Cd2MgZn3Se6 in P1 / r²SCAN / atomic volume 25.2 Å³ per atom
Mg2HgZn2Se5 in R3m, +3% uniaxial strain along [11-20] / PET-OMat-S+D3(BJ) (machine-learned potential) / atomic volume 25.5 Å³ per atom
TiZr3SSe7 in P3m1, under biaxial strain of -0.5% in the (0001) plane / rVV10 / atomic volume 24.6 Å³ per atom
Sr2Hf2ZrO8 in C2/m / GGA-PBEsol / atomic volume 15.0 Å³ per atom
Mg2SiGeSe6 in R3 / GGA-PBEsol / atomic volume 21.6 Å³ per atom
K2HfNbO6 in Fm-3m / r²SCAN / atomic volume 13.4 Å³ per atom
NaHgSbSe4 in I-4 / MACE-MPA-0 (machine-learned potential) (remark: doubtful: it relaxed to a cell whose proportions differ from the given one's by over 8%) / atomic volume 34.2 Å³ per atom
BaHgAsH in P4/nmm, under biaxial strain of -1% in the (001) plane / HSE03 / atomic volume 23.0 Å³ per atom
CuMg2As2O8 in P-1 / MACE-MPA-0 (machine-learned potential) / atomic volume 12.7 Å³ per atom
RbKCa2P2 in P4mm / rSCAN / atomic volume 32.2 Å³ per atom
Zr2RuIn in P4/mmm / GGA-PBEsol / atomic volume 19.4 Å³ per atom
pyrite-type PbO2 in Pa-3 / MS1 / atomic volume 13.2 Å³ per atom [lab value: PbO2 (P42/mnm): volume = 13.88 Å³/atom (diffraction)]
AlB4P4Sb in I-4 / r²SCAN / atomic volume 14.4 Å³ per atom
SrCaN4 in C2 / WC / atomic volume 13.7 Å³ per atom
CuAlS2 in P63/mmc / mBEEF / atomic volume 18.7 Å³ per atom [lab value: CuAlS2 (I-42d): volume = 18.57 Å³/atom (diffraction)]
ScInN2 in P3m1 / r²SCAN / atomic volume 15.0 Å³ per atom